According to DFT-PBE, barium ferroniobate (space group P4/mmm, tetragonal) (in the ferromagnetic phase) has a volume of 13.7 Å³ per atom. According to PET-MAD-S 1.6 (machine-learned potential), ordered Ga0.4Al0.6P (space group I-4m2, tetragonal) (P = 6 GPa) has a volume of 19.1 Å³ per atom. At the DFT-PBE level, ZrGeO4 (space group Cmmm) shows a density of 5.497 g/cm³, a mean distance to the nearest neighbour of 1.964 Å, a lattice constant a of 6.601 Å, a lattice constant b of 6.751 Å, a lattice constant c of 3.089 Å and a mean distance from the Ge site to its 6 nearest neighbours of 1.959 Å. According to DFT-PBEsol, ordered Ge0.75Sn0.25O2 (space group P2/m, monoclinic) has a volume of 10.1 Å³ per atom. According to HSEsol, a sheet of stannous selenide (under an in-plane biaxial strain of +1.5%) has an electron affinity of 3.46 eV. According to hybrid DFT (HSE06), SnPdTh (space group F-43m, cubic) has a calculated band gap of 0.55 eV. According to DFT (r2SCAN), ordered Ta0.25Nb0.75P (space group Imm2, orthorhombic) has a volume of 15.9 Å³ per atom. At the SevenNet-l3i5 (machine-learned potential) level, FeCsBr4 (space group P4/mmm, tetragonal) shows a formation energy of -0.88 eV per atom. According to DFT-PBE, CoRuMo2Si2 (space group Pmmm, orthorhombic) has a density of states within about 0.2 eV of the Fermi level of 0.667 states/eV per atom. At the DFT-PBE level, ordered NbAs0.5P0.5 (space group Imm2, orthorhombic) (under uniaxial strain of -0.75% in the [001] direction) shows an energy relative to the unstrained cell of 0.458 meV/atom and a uniaxial stress, positive in tension of -1.329 GPa. According to RPBE+SOC, PbScSe2I (space group I-4m2, tetragonal) has a formation energy of -0.88 eV per atom. At the DFT-PBE level, a sheet of InFeO2Cl2 (remark: doubtful) shows an electron affinity of 6.67 eV. At the r2SCAN+rVV10 level, MoNbSe2Te2 (space group P3m1, trigonal) shows a density of states within about 0.2 eV of the Fermi level of 0.530 states/eV per atom. At the DFT (r2SCAN) level, ZrSiO4 (space group F-43m) shows a volume of 23.4 Å³ per atom. Measurements on ZrSiO4 (I41/amd) find a volume of 10.90 Å³/atom (diffraction). At the DFT-PBE level, SnTiBa2O6 (space group Pmm2, orthorhombic) (remark: doubtful) shows a hole mass (harmonic mean over directions) of 1.136 m_e. According to DFT (LDA), Cu3Se2Te (space group P3m1) (+3% biaxial strain in the (0001) plane) has a density of states within about 0.4 eV of the Fermi level of 0.359 states/eV per atom.